Relaxed structures from a DFT study of Pt on Ba's site in BaTiO3 (P4mm)

They can include metastable forms and reference structures, such as a clean host or a free molecule. Learned potentials proposed many of the starting structures, and made any amorphous part.

A periodic cell (11 Ba, 36 O, 1 Pt and 12 Ti atoms, charge +2, net moment 2 μB), relaxed in HSE06 with forces of up to 0.15 eV/Å left:
60
Lattice="-3.972 -7.944 -4.1134 3.972 -7.944 4.1134 -7.944 3.972 4.1134" pbc="T T T"
Ti -5.869 -6.056 -2.235
O -1.973 -11.928 -1.982
O -3.953 -9.953 -2.007
O -5.976 -7.927 -2.005
O -7.949 -5.946 -1.977
O -3.956 -5.924 -2.018
O -1.964 -3.951 -2.005
Ba -3.975 -7.944 -0.097
Ba -0.044 -11.917 -0.024
Ba -7.934 -3.991 -0.016
Ba -4.01 -4.01 -0.041
Ba -0.039 -3.983 -0.028
O -2.056 -13.841 0.132
O -9.87 -6.03 0.131
O -1.992 -5.98 0.115
O -5.963 -1.97 0.14
O -2.051 -2.044 0.083
O -2.003 -9.912 0.157
O -5.961 -5.982 0.152
O -5.983 -9.952 0.271
Ti -1.986 -1.978 1.831
Ti -1.998 -9.975 1.939
Ti -2.058 -6.013 1.896
Ti -10.036 -5.885 1.877
Ti -6.041 -5.941 1.93
Ti -9.978 -2.075 1.881
Ti -6.01 -2.015 1.918
Ti 1.856 -10.075 1.99
Ti -5.823 -9.786 2.038
Ti 1.838 -5.815 2.003
O -1.976 -11.858 2.117
O -3.977 -9.929 2.146
O 0.013 -9.9 2.105
O -1.978 -7.917 2.132
O -7.896 -5.957 2.129
O -3.945 -5.967 2.095
O 0.015 -5.971 2.123
O -9.884 -3.97 2.1
O -5.95 -3.967 2.082
O -1.961 -3.956 2.081
O -7.903 -1.986 2.121
O -3.946 -1.965 2.088
O -5.966 0.01 2.137
O -5.969 -7.947 2.16
O -6.059 -11.914 2.347
O -7.938 -10.037 2.342
O 2.104 -7.938 2.329
Ba -3.951 -3.954 3.807
Ba 0 -7.959 4.091
Ba -3.939 -7.898 4.106
Ba -7.954 -3.973 4.067
Ba -0.044 -3.947 4.086
Ba -3.95 -0.044 4.092
O -5.883 -9.866 4.248
O -5.915 -5.912 4.324
O -5.921 -2.023 4.335
O -2.011 -5.912 4.36
Ti -1.826 -6.087 6.137
O -3.974 -5.846 6.441
Pt -3.97 -3.972 6.848

A periodic cell (11 Ba, 36 O, 1 Pt and 12 Ti atoms, charge +1, net moment 1 μB), relaxed in HSE06 with forces of up to 0.14 eV/Å left:
60
Lattice="-3.972 -7.944 -4.1134 3.972 -7.944 4.1134 -7.944 3.972 4.1134" pbc="T T T"
Ti -5.891 -6.047 -2.226
O -1.987 -11.915 -1.982
O -3.957 -9.944 -1.992
O -5.983 -7.928 -1.997
O -1.934 -7.943 -1.995
O -7.969 -5.949 -1.98
O -3.961 -5.929 -2.001
O -1.979 -3.966 -2.005
Ba -3.978 -7.945 -0.077
Ba -0.037 -11.921 -0.019
Ba -7.958 -3.99 -0.036
Ba -4.001 -4 -0.045
Ba -0.029 -3.974 -0.029
O -2.061 -13.841 0.145
O -9.871 -6.022 0.14
O -5.965 -5.977 0.143
O -1.978 -5.981 0.118
O -5.963 -1.973 0.127
O -2.043 -2.039 0.093
O -5.98 -9.936 0.243
O -2 -9.913 0.16
Ti -1.98 -1.966 1.837
Ti -2 -9.972 1.945
Ti -2.033 -6.005 1.901
Ti -10.038 -5.885 1.883
Ti -6.043 -5.944 1.924
Ti -9.99 -2.073 1.886
Ti -6.013 -2.01 1.91
Ti -5.889 -9.799 2.018
Ti 1.895 -5.82 1.992
O -1.98 -11.867 2.124
O -3.986 -9.928 2.137
O 0.028 -9.906 2.11
O -5.952 -7.937 2.145
O -1.972 -7.922 2.127
O -7.896 -5.958 2.127
O -3.934 -5.97 2.082
O 0.035 -5.978 2.122
O -5.953 -3.969 2.079
O -1.947 -3.961 2.082
O -7.898 -1.988 2.116
O -3.945 -1.967 2.079
O -5.953 -0.003 2.121
O -6.039 -11.915 2.28
O -7.934 -9.919 2.322
O 2.095 -7.939 2.271
Ba -3.95 -3.956 3.779
Ba 0.018 -7.954 4.074
Ba -3.949 -7.909 4.089
Ba -7.938 -3.976 4.082
Ba -0.043 -3.955 4.09
Ba -3.963 -0.035 4.08
O -5.884 -9.876 4.256
O -5.917 -5.93 4.301
O -2.004 -5.932 4.326
O -5.919 -2.006 4.315
Ti -6.028 -6.097 6.094
Ti -1.888 -6.082 6.112
O -3.969 -5.967 6.414
Pt -3.964 -3.974 6.755

A periodic cell (11 Ba, 36 O, 1 Pt and 12 Ti atoms), relaxed in HSE06:
60
Lattice="-3.972 -7.944 -4.1134 3.972 -7.944 4.1134 -7.944 3.972 4.1134" pbc="T T T"
Ti -5.898 -6.047 -2.205
O -1.985 -11.937 -1.964
O -3.957 -9.959 -1.972
O -5.969 -7.95 -1.973
O -1.93 -7.954 -1.97
O -7.943 -5.981 -1.967
O -3.957 -5.935 -1.972
O -1.974 -3.957 -1.985
Ba -3.982 -7.964 -0.05
Ba -0.02 -11.931 0.004
Ba -7.946 -3.999 -0.005
Ba -3.992 -3.997 -0.041
O -1.966 -5.988 0.12
O -5.96 -1.97 0.133
O -2.023 -2.039 0.108
O -2.047 -13.851 0.166
O -1.993 -9.926 0.17
O -9.865 -6.032 0.163
O -5.963 -5.997 0.158
O -5.973 -9.957 0.258
Ti -1.954 -1.955 1.847
Ti -6.034 -5.998 1.943
Ti -2.013 -6.003 1.904
Ti -10.02 -5.908 1.906
Ti -9.983 -2.066 1.908
Ti -6.001 -2.001 1.92
Ti -2.016 -9.972 1.96
Ti -5.923 -9.9 2.038
Ti 1.911 -5.889 2.001
O -1.978 -11.887 2.141
O -3.956 -9.914 2.146
O 0.031 -9.925 2.122
O -1.957 -7.927 2.131
O -7.899 -5.976 2.142
O -3.924 -5.988 2.082
O 0.03 -5.974 2.125
O -5.957 -3.968 2.081
O -1.94 -3.977 2.082
O -7.899 -1.988 2.128
O -3.944 -1.966 2.081
O -5.949 -0.001 2.136
O -5.941 -7.946 2.157
O -5.887 -11.917 2.293
O -7.926 -9.891 2.294
O 1.997 -7.947 2.275
Ba -3.954 -3.97 3.755
Ba 0.019 -7.952 4.088
Ba -3.96 -7.913 4.104
Ba -7.923 -3.989 4.09
Ba -0.031 -3.972 4.094
Ba -3.971 -0.052 4.093
Ba -7.952 -0.001 4.087
O -5.885 -9.88 4.274
O -5.916 -5.933 4.298
O -1.988 -5.934 4.334
O -5.919 -2.015 4.317
Ti -6.015 -6.036 6.104
Ti -1.899 -6.03 6.126
O -3.951 -5.98 6.385
Pt -3.939 -3.967 6.607

A periodic cell (11 Ba, 36 O, 1 Pt and 12 Ti atoms, charge +3, net moment 1 μB), relaxed in HSE06 with forces of up to 0.11 eV/Å left:
60
Lattice="-3.972 -7.944 -4.1134 3.972 -7.944 4.1134 -7.944 3.972 4.1134" pbc="T T T"
O -3.85 -9.704 -2.306
Ti -5.9 -6.095 -2.192
Ti -2.088 -6 -2.106
O -6.011 -7.905 -2.014
O -8.009 -5.932 -1.971
O -3.974 -5.956 -1.916
Ti -1.864 -9.758 -1.797
O -1.844 -7.891 -1.746
Ba -7.971 -3.962 -0.062
Ba -3.968 -3.986 -0.055
Ba -3.952 -11.915 0.007
O -2.014 -9.936 0.012
Ba -3.978 -7.907 -0.005
O -5.955 -1.945 0.043
O -5.922 -9.891 0.117
O -5.965 -5.956 0.144
O -1.952 -5.899 0.129
O -2.041 -2.122 0.063
O -1.984 -13.822 0.153
Ti -2.106 -2.049 1.843
Ti -5.857 -9.831 1.909
Ti -1.992 -6.014 1.929
Ti -5.906 -5.866 1.916
Ti -6.032 -1.947 1.878
O -9.924 -7.895 2.038
O -8.003 -5.933 2.02
O -7.871 -1.971 2.026
O -9.92 -0.101 2.031
O -1.977 -11.808 2.111
Ti -1.865 -9.988 2.08
O -4.039 -9.938 2.123
O -0.058 -9.859 2.081
O -5.973 -7.96 2.143
O -1.999 -7.874 2.055
O 0.104 -6.011 2.114
O -3.969 -5.92 2.086
O -5.954 -3.972 2.071
O -1.874 -3.901 2.142
O -3.932 -2.009 2.053
O -5.883 -0.015 2.13
O -7.915 -9.974 2.269
Pt -7.741 -11.492 3.513
Ba 0.118 -7.958 4.033
Ba -3.985 -7.95 4.031
Ba -7.874 -7.931 4.148
O -1.929 -5.984 4.121
Ba -3.955 -3.932 4.065
Ba -7.94 0.002 4.08
Ba -3.939 -0.012 4.056
Ba -7.836 -3.909 4.159
O -6.18 -10.269 4.258
O -5.948 -5.887 4.324
O -5.886 -2.013 4.322
O -7.165 2.623 4.689
Ti -1.937 -6.02 5.876
O -3.902 -6.189 6.093
Ti -5.721 -5.991 6.123
Ti -5.983 -1.815 6.108
O -2.09 -4.081 6.233
O -5.494 -4.078 6.542

A periodic cell (11 Ba, 36 O, 1 Pt and 12 Ti atoms, charge +6), relaxed in DD-RSH-CAM with forces of up to 0.11 eV/Å left:
60
Lattice="-3.972 -7.944 -4.1134 3.972 -7.944 4.1134 -7.944 3.972 4.1134" pbc="T T T"
O -2.108 -11.731 -2.096
Ti -5.644 -6.133 -2.084
O -1.947 -4.094 -1.995
O -1.912 -8.126 -1.879
O -6.015 -7.905 -1.919
O -3.902 -6.046 -1.779
Ti -1.642 -9.945 -1.639
Ba -8.043 -4.011 -0.097
O -5.891 -9.888 0.028
Ba -0.051 -4.068 -0.003
Ba -3.898 -4.028 0.006
O -6.001 -2.056 0.031
O -1.931 -10.003 0.123
Ba -3.873 -7.977 0.054
O -5.954 -5.957 0.089
O -1.891 -6.009 0.122
O -2.035 -2.004 0.114
O -1.54 -14.076 0.153
O 0.154 -1.348 1.236
Ti -5.835 -9.804 1.812
Ti -5.847 -5.942 1.842
Ti -6.038 -2.076 1.837
Ti -2.233 -2.012 1.942
Ti -1.981 -6.114 1.982
O -3.934 -5.935 2.042
O -7.983 -2.081 2.009
O -6.002 -0.073 2.006
O -1.93 -11.942 2.087
Ti -1.831 -10.113 2.138
O -4.045 -10.008 2.086
O -5.876 -7.916 2.077
O -1.966 -7.896 2.101
O -5.958 -3.976 2.07
O -1.83 -3.781 2.122
Ti -9.885 -2.074 2.084
O -4.028 -2.007 2.062
O -0.04 -9.918 2.176
O -7.944 -9.668 2.164
O -7.848 -6.015 2.164
O 0.116 -5.993 2.173
O -4.314 2.06 2.186
Pt -7.876 -11.147 3.368
Ba -4.008 -8.003 4.023
Ba -3.991 -3.979 4.048
Ba -3.976 0.024 4.024
Ba 0.134 -7.936 4.067
O -2.031 -5.965 4.097
Ba -7.748 -7.927 4.243
Ba 0.003 -4.058 4.172
Ba -7.795 -3.979 4.204
O -6.285 -10.181 4.306
O -5.959 -1.959 4.286
O -7.391 3.086 4.317
O -5.883 -5.916 4.482
Ti -2.053 -6.173 5.862
Ti -6.01 -1.822 6.032
Ti -5.753 -6.072 6.237
O -2.406 -3.797 6.318
O -3.93 -6.112 6.365
O -5.472 -3.818 6.401

A periodic cell (11 Ba, 36 O, 1 Pt and 12 Ti atoms, charge +6, net moment 2 μB), relaxed in DD-RSH-CAM:
60
Lattice="-3.972 -7.944 -4.1134 3.972 -7.944 4.1134 -7.944 3.972 4.1134" pbc="T T T"
O -3.94 -9.303 -2.657
O -2.13 -11.636 -2.16
Ti -5.637 -6.126 -2.069
O -5.989 -7.929 -1.96
O -1.94 -4.04 -1.988
O -1.845 -8.089 -1.889
O -3.898 -6.063 -1.782
Ti -1.594 -9.939 -1.627
Ba -8.03 -4.014 -0.115
O -5.88 -9.906 0.002
Ba -3.9 -4.05 -0.003
Ba -0.056 -4.081 -0.033
O -5.999 -2.068 0.022
O -1.913 -10 0.122
Ba -3.858 -7.984 0.07
O -5.953 -5.975 0.078
O -1.889 -6.021 0.11
O -2.079 -2.03 0.095
O -1.553 -14.001 0.163
O 0.376 -0.929 0.414
Ti -5.819 -9.818 1.782
Ti -5.836 -5.977 1.841
Ti -6.029 -2.111 1.84
Ti -2.261 -2.063 1.92
Ti -1.983 -6.106 1.978
O -3.932 -5.941 2.035
O -7.976 -2.064 2.008
O -5.989 -0.085 1.988
O -1.925 -11.949 2.095
Ti -1.825 -10.113 2.149
O -4.034 -10.015 2.067
O -7.936 -9.592 2.14
O -5.855 -7.913 2.064
O -1.958 -7.898 2.099
O 0.118 -5.964 2.148
O -5.96 -3.979 2.062
O -1.857 -3.828 2.1
Ti -9.856 -2.179 2.088
O -4.044 -2.024 2.067
O -0.042 -9.927 2.169
O -7.809 -6.026 2.183
O -4.331 2.066 2.199
Pt -7.899 -11.027 3.374
Ba -4.007 -8.029 4.019
Ba 0.152 -7.94 4.043
Ba -3.967 0.022 3.99
O -2.018 -5.972 4.073
Ba -3.997 -4.009 4.075
Ba 0.023 -4.071 4.162
Ba -7.766 -3.991 4.233
O -5.962 -1.943 4.246
O -6.276 -10.169 4.345
Ba -7.724 -7.92 4.269
O -5.881 -5.916 4.474
Ti -2.059 -6.217 5.838
Ti -6.018 -1.822 5.995
Ti -5.75 -6.156 6.236
O -3.908 -6.093 6.33
O -2.421 -3.715 6.343
O -5.492 -3.681 6.39

A periodic cell (11 Ba, 36 O, 1 Pt and 12 Ti atoms, charge +5, net moment 1 μB), relaxed in DD-RSH-CAM with forces of up to 0.16 eV/Å left:
60
Lattice="-3.972 -7.944 -4.1134 3.972 -7.944 4.1134 -7.944 3.972 4.1134" pbc="T T T"
O -3.786 -9.525 -2.551
O -2.046 -11.791 -2.067
Ti -5.701 -6.142 -2.108
O -1.975 -4.078 -2.038
O -5.999 -7.909 -1.931
O -1.824 -7.976 -1.803
O -3.927 -6.031 -1.795
Ti -1.743 -9.88 -1.696
Ba -8.019 -4.003 -0.077
Ba -3.914 -4.01 -0.031
Ba -0.047 -4.038 -0.048
O -5.975 -2.016 0.02
O -1.551 -14.109 0.138
O -1.985 -9.968 0.054
O -5.891 -9.917 0.103
Ba -3.915 -7.949 0.055
O -5.965 -5.956 0.116
O -1.906 -5.955 0.148
O -2.061 -2.036 0.061
O -11.296 -4.989 0.49
Ti -6.043 -2.01 1.841
Ti -5.848 -9.812 1.873
Ti -5.873 -5.892 1.881
Ti -2.171 -2.025 1.853
Ti -1.994 -6.06 1.961
Ti -9.936 -2.097 2.041
O -7.921 -2.007 1.992
O -3.98 -1.998 2.043
O -5.943 -0.026 2.037
O -1.939 -11.902 2.063
Ti -1.855 -10.074 2.127
O -4.049 -10.005 2.123
O -0.075 -9.892 2.115
O -5.913 -7.945 2.101
O -1.986 -7.868 2.094
O -7.932 -5.985 2.099
O -3.955 -5.916 2.055
O -5.961 -3.974 2.06
O -1.831 -3.813 2.106
O -7.929 -9.809 2.158
O 0.129 -5.991 2.17
Pt -7.893 -11.255 3.416
Ba -3.997 -7.962 4.036
Ba 0.117 -7.939 4.046
Ba -3.976 -3.939 4.045
Ba -3.947 0 4.021
O -2.004 -5.924 4.123
Ba 0.01 -4.018 4.145
Ba -7.793 -7.931 4.195
Ba -7.817 -3.951 4.185
O -6.296 -10.22 4.295
O -5.944 -1.958 4.278
O -5.92 -5.907 4.392
Ti -2.005 -6.078 5.876
Ti -6.005 -1.816 6.033
O -3.935 -6.171 6.223
Ti -5.732 -6.038 6.172
O -0.214 -5.88 6.231
O -2.383 -3.961 6.402
O -5.493 -3.925 6.417

A periodic cell (11 Ba, 36 O, 1 Pt and 12 Ti atoms, charge +2, net moment 2 μB), relaxed in DD-RSH-CAM with forces of up to 0.11 eV/Å left:
60
Lattice="-3.972 -7.944 -4.1134 3.972 -7.944 4.1134 -7.944 3.972 4.1134" pbc="T T T"
Ti -5.869 -6.062 -2.244
O -1.973 -11.928 -1.982
O -3.953 -9.953 -2.02
O -5.976 -7.928 -2.019
O -7.949 -5.951 -1.974
O -3.96 -5.929 -2.022
O -1.97 -3.95 -2.004
Ba -3.98 -7.95 -0.1
Ba -0.046 -11.912 -0.017
Ba -7.929 -3.995 -0.013
Ba -4.016 -4.014 -0.039
Ba -0.036 -3.991 -0.031
O -2.058 -13.84 0.132
O -9.869 -6.033 0.13
O -1.993 -5.985 0.116
O -5.963 -1.967 0.144
O -2.053 -2.044 0.073
O -2.008 -9.91 0.167
O -5.959 -5.987 0.162
O -5.976 -9.947 0.3
Ti -1.989 -1.981 1.814
Ti -1.998 -9.977 1.94
Ti -2.057 -6.015 1.89
Ti -10.043 -5.885 1.869
Ti -6.042 -5.942 1.93
Ti -9.983 -2.077 1.876
Ti -6.012 -2.015 1.913
Ti 1.85 -10.077 1.994
Ti 1.834 -5.811 2.005
O -1.977 -11.853 2.116
O 0.011 -9.902 2.107
Ti -5.82 -9.783 2.054
O -1.979 -7.909 2.127
O -7.89 -5.956 2.125
O -3.936 -5.965 2.095
O 0.015 -5.967 2.119
O -9.888 -3.972 2.093
O -5.949 -3.966 2.082
O -1.957 -3.947 2.072
O -7.9 -1.991 2.115
O -3.938 -1.961 2.081
O -5.964 0.008 2.136
O -3.975 -9.926 2.154
O -5.967 -7.945 2.167
O -7.938 -10.041 2.342
O 2.112 -7.935 2.325
O -6.065 -11.916 2.35
Ba -3.941 -3.948 3.806
Ba -0.008 -7.952 4.086
Ba -3.939 -7.892 4.108
Ba -7.951 -3.978 4.063
Ba -0.048 -3.947 4.082
Ba -3.944 -0.049 4.088
O -5.883 -9.867 4.251
O -5.917 -5.913 4.337
O -5.922 -2.018 4.348
O -2.006 -5.914 4.381
Ti -1.822 -6.09 6.147
O -3.976 -5.838 6.439
Pt -3.971 -3.971 6.839

A periodic cell (11 Ba, 36 O, 1 Pt and 12 Ti atoms, charge +1, net moment 1 μB), relaxed in DD-RSH-CAM with forces of up to 0.15 eV/Å left:
60
Lattice="-3.972 -7.944 -4.1134 3.972 -7.944 4.1134 -7.944 3.972 4.1134" pbc="T T T"
Ti -5.895 -6.047 -2.23
O -1.99 -11.915 -1.981
O -3.957 -9.945 -2.001
O -5.984 -7.929 -2.005
O -1.94 -7.945 -2.002
O -7.972 -5.955 -1.978
O -3.964 -5.932 -2.007
O -1.983 -3.967 -2.006
Ba -3.981 -7.948 -0.081
Ba -4.003 -4.002 -0.051
Ba -0.04 -11.918 -0.023
Ba -7.957 -3.992 -0.038
O -2.064 -13.838 0.149
O -9.87 -6.025 0.143
O -1.977 -5.984 0.123
O -5.962 -1.973 0.132
O -2.044 -2.04 0.089
O -2.004 -9.912 0.173
O -5.963 -5.98 0.153
O -5.978 -9.931 0.265
Ti -1.976 -1.961 1.824
Ti -2.003 -9.969 1.948
Ti -2.029 -6.005 1.896
Ti -10.038 -5.886 1.878
Ti -6.04 -5.947 1.924
Ti -9.994 -2.074 1.881
Ti -6.012 -2.009 1.904
Ti 1.913 -10.07 1.985
Ti -5.888 -9.796 2.029
Ti 1.896 -5.818 1.996
O -1.981 -11.865 2.121
O -3.986 -9.924 2.144
O 0.028 -9.909 2.109
O -5.95 -7.935 2.149
O -1.97 -7.917 2.125
O -7.889 -5.955 2.123
O -3.926 -5.965 2.083
O 0.038 -5.974 2.12
O -5.947 -3.968 2.078
O -1.951 -3.957 2.077
O -7.894 -1.992 2.111
O -3.939 -1.971 2.076
O -5.952 -0.005 2.12
O -6.05 -11.916 2.276
O -7.933 -9.926 2.323
O 2.103 -7.938 2.264
Ba -3.946 -3.955 3.783
Ba 0.018 -7.953 4.07
Ba -3.949 -7.904 4.09
Ba -7.936 -3.98 4.075
Ba -0.049 -3.952 4.091
Ba -7.973 -0.004 4.079
Ba -3.959 -0.039 4.078
O -5.885 -9.875 4.26
O -5.919 -5.933 4.316
O -2.001 -5.936 4.342
O -5.92 -2.001 4.329
Ti -1.889 -6.085 6.118
O -3.969 -5.961 6.412
Pt -3.966 -3.973 6.745

A periodic cell (11 Ba, 36 O, 1 Pt and 12 Ti atoms), relaxed in DD-RSH-CAM with forces of up to 0.12 eV/Å left:
60
Lattice="-3.972 -7.944 -4.1134 3.972 -7.944 4.1134 -7.944 3.972 4.1134" pbc="T T T"
Ti -5.901 -6.047 -2.209
O -1.987 -11.936 -1.965
O -3.956 -9.959 -1.981
O -5.97 -7.95 -1.982
O -1.934 -7.956 -1.976
O -7.943 -5.982 -1.965
O -3.959 -5.938 -1.977
O -1.979 -3.959 -1.987
Ba -3.981 -7.966 -0.053
Ba -0.026 -11.932 -0.001
Ba -7.949 -4.001 -0.01
Ba -3.991 -4 -0.047
O -1.967 -5.99 0.125
O -5.958 -1.971 0.139
O -2.024 -2.039 0.107
O -2.05 -13.85 0.171
O -1.997 -9.926 0.182
O -9.864 -6.036 0.169
O -5.959 -5.999 0.168
O -5.966 -9.952 0.279
Ti -1.951 -1.951 1.835
Ti -6.032 -5.998 1.941
Ti -2.009 -6.004 1.897
Ti -10.02 -5.909 1.902
Ti -9.986 -2.067 1.905
Ti -6.002 -2 1.915
Ti -2.015 -9.97 1.961
Ti 1.926 -10.009 1.995
Ti -5.915 -9.892 2.047
Ti 1.91 -5.888 2.005
O -1.979 -11.885 2.14
O 0.03 -9.927 2.122
O -1.958 -7.924 2.13
O -7.893 -5.973 2.14
O -3.918 -5.985 2.085
O 0.029 -5.971 2.124
O -5.954 -3.967 2.082
O -1.941 -3.974 2.077
O -7.895 -1.991 2.124
O -3.939 -1.968 2.078
O -5.947 -0.004 2.136
O -3.954 -9.916 2.153
O -5.941 -7.943 2.162
O -5.9 -11.916 2.289
O -7.922 -9.899 2.289
O 1.992 -7.946 2.266
Ba -3.949 -3.966 3.75
Ba 0.019 -7.95 4.083
Ba -3.96 -7.912 4.106
Ba -7.926 -3.989 4.085
Ba -0.03 -3.969 4.092
Ba -3.966 -0.052 4.091
Ba -7.954 -0.002 4.079
O -5.885 -9.879 4.281
O -5.919 -5.933 4.312
O -5.92 -2.013 4.332
O -1.984 -5.935 4.351
Ti -1.898 -6.032 6.131
O -3.95 -5.981 6.377
Pt -3.946 -3.972 6.603

A periodic cell (11 Ba, 36 O, 1 Pt and 12 Ti atoms, charge +3, net moment 1 μB), relaxed in DD-RSH-CAM with forces of up to 0.14 eV/Å left:
60
Lattice="-3.972 -7.944 -4.1134 3.972 -7.944 4.1134 -7.944 3.972 4.1134" pbc="T T T"
O -3.846 -9.726 -2.279
Ti -5.9 -6.093 -2.204
Ti -2.091 -5.999 -2.097
O -6.006 -7.899 -2.028
O -8.013 -5.941 -1.994
O -3.979 -5.958 -1.922
Ti -1.859 -9.74 -1.799
O -1.845 -7.884 -1.736
Ba -7.975 -3.969 -0.081
Ba -3.968 -3.986 -0.067
Ba -3.955 -11.902 0.005
O -2.013 -9.924 0.019
Ba -3.982 -7.908 -0.01
O -5.965 -1.949 0.024
O -1.981 -13.831 0.145
O -5.944 -9.886 0.127
O -5.97 -5.957 0.143
O -1.956 -5.895 0.142
O -2.034 -2.127 0.06
O -11.112 -5.352 0.626
Ti -2.115 -2.048 1.834
Ti -6.031 -1.948 1.842
Ti -5.871 -9.821 1.906
Ti -1.998 -6.015 1.937
Ti -5.907 -5.86 1.905
O -7.997 -5.924 2.026
O -7.857 -1.977 2.02
O -3.934 -2.007 2.033
O -9.916 -0.113 2.041
O -1.986 -11.804 2.099
Ti -1.872 -9.986 2.062
O -4.06 -9.934 2.116
O -0.078 -9.861 2.087
O -5.986 -7.962 2.135
O -9.909 -7.899 2.062
O -2.004 -7.862 2.053
O 0.105 -5.996 2.122
O -3.977 -5.921 2.074
O -5.949 -3.976 2.059
O -1.885 -3.882 2.136
O -5.88 -0.027 2.094
O -7.91 -9.984 2.291
Pt -7.73 -11.496 3.521
Ba 0.118 -7.958 4.02
Ba -3.999 -7.943 4.023
Ba -3.949 -0.008 4.039
O -1.938 -5.977 4.111
Ba -3.965 -3.928 4.061
Ba -7.927 -0.014 4.086
Ba -7.871 -7.916 4.155
Ba -7.824 -3.901 4.164
O -6.18 -10.277 4.275
O -5.938 -5.885 4.358
O -5.869 -2.008 4.357
Ti -1.936 -6.025 5.857
O -3.883 -6.2 6.111
Ti -5.694 -5.988 6.145
Ti -5.982 -1.796 6.13
O -2.097 -4.098 6.231
O -5.469 -4.102 6.556

A periodic cell (12 Ba, 36 O and 12 Ti atoms), relaxed in DD-RSH-CAM with forces of up to 0.12 eV/Å left:
60
Lattice="-3.972 -7.944 -4.1134 3.972 -7.944 4.1134 -7.944 3.972 4.1134" pbc="T T T"
Ti -5.915 -6.013 -2.163
O -1.997 -11.904 -1.995
O -3.988 -9.909 -1.991
O -5.968 -7.884 -1.987
O -1.993 -7.928 -1.988
O -7.981 -5.929 -1.994
O -3.994 -5.941 -1.994
O -2.002 -3.964 -1.993
Ba -3.964 -7.953 -0.032
Ba -7.939 -3.971 -0.03
Ba -3.965 -3.978 -0.037
O -1.989 -9.921 0.137
O -5.963 -5.935 0.149
O -1.992 -13.892 0.16
O -5.967 -9.913 0.151
O -9.937 -5.939 0.164
O -1.992 -5.944 0.152
O -5.964 -1.963 0.158
O -1.995 -1.973 0.156
Ti -5.921 -9.976 1.943
Ti -1.94 -9.986 1.935
Ti -5.944 -6.001 1.943
Ti -1.968 -6.013 1.943
Ti -5.94 -2.025 1.944
Ti -1.979 -2.042 1.948
Ti -9.922 -5.945 1.952
Ti -9.9 -1.972 1.951
O -5.975 -11.867 2.119
O -2.004 -11.86 2.121
O -7.977 -9.916 2.117
O -4.015 -9.905 2.116
O -0.049 -9.914 2.114
O -5.967 -7.883 2.116
O -2.001 -7.887 2.116
O 1.97 -7.94 2.12
O -7.949 -5.934 2.114
O -3.985 -5.928 2.116
O -0.023 -5.938 2.117
O -5.963 -3.909 2.119
O -1.992 -3.912 2.119
O -7.96 -1.965 2.116
O -3.987 -1.953 2.117
O -5.97 0.056 2.126
Ba 0.012 -7.95 4.068
Ba -7.933 -7.946 4.07
Ba -3.964 -7.943 4.073
Ba -7.933 -3.971 4.077
Ba -3.965 -3.972 4.073
Ba 0.016 -3.981 4.069
Ba -7.94 0.001 4.078
Ba -3.97 0.001 4.086
O -5.961 -9.915 4.276
O -5.959 -5.944 4.265
O -1.989 -5.94 4.272
O -5.961 -1.969 4.271
Ti -1.935 -6.001 6.057
Ti -5.904 -5.945 6.057
Ti -5.931 -1.974 6.06
O -4.016 -5.942 6.231
Ba -3.966 -3.971 8.191

A periodic cell (11 Ba, 36 O, 1 Pt and 12 Ti atoms, charge +6, net moment 2 μB), relaxed in HSE06 with forces of up to 0.27 eV/Å left:
60
Lattice="-3.972 -7.944 -4.1134 3.972 -7.944 4.1134 -7.944 3.972 4.1134" pbc="T T T"
O -3.968 -9.287 -2.626
Ti -5.675 -6.117 -2.078
O -1.966 -4.024 -2.017
O -1.856 -8.061 -1.904
O -5.973 -7.949 -1.938
O -3.929 -6.046 -1.795
Ti -1.637 -9.937 -1.651
Ba -7.995 -4.019 -0.087
Ba -0.059 -4.049 -0.058
Ba -3.932 -11.99 0.037
O -5.864 -9.926 0.049
Ba -3.911 -4.041 -0.013
O -5.976 -2.039 0.037
O -1.558 -14.041 0.139
O -1.945 -9.988 0.097
Ba -3.885 -7.968 0.072
O -5.952 -5.974 0.114
O -1.899 -6.009 0.094
O -2.087 -2.039 0.099
O 0.349 -0.911 0.41
Ti -5.802 -9.842 1.836
Ti -5.835 -5.981 1.888
O 1.842 -3.721 1.944
Ti -6.013 -2.093 1.871
Ti -2.237 -2.073 1.91
Ti -1.974 -6.09 1.964
O -7.988 -2.033 1.999
O -5.968 -0.036 2.04
O -1.921 -11.937 2.093
Ti -1.83 -10.095 2.149
O -4.014 -10.012 2.104
O -0.039 -9.896 2.138
O -7.938 -9.666 2.133
O -5.862 -7.925 2.093
O -1.966 -7.893 2.096
O 0.115 -5.983 2.143
O -3.93 -5.925 2.051
O -5.975 -3.958 2.075
O -1.841 -3.852 2.104
Ti -9.868 -2.168 2.071
O -4.028 -2.022 2.088
O -7.852 -6.022 2.16
O -4.207 2.058 2.153
Pt -7.898 -11.108 3.379
Ba -3.984 -7.998 4.047
Ba -3.949 0.006 4.02
Ba 0.134 -7.943 4.061
O -1.993 -5.958 4.104
Ba -3.977 -3.997 4.072
Ba -7.753 -7.931 4.246
Ba -7.793 -3.987 4.207
O -5.97 -1.96 4.229
O -6.285 -10.18 4.294
O -5.891 -5.915 4.403
Ti -2.011 -6.145 5.873
Ti -6.025 -1.848 5.988
Ti -5.758 -6.116 6.192
O -3.919 -6.096 6.296
O -5.51 -3.766 6.389
O -2.385 -3.818 6.369
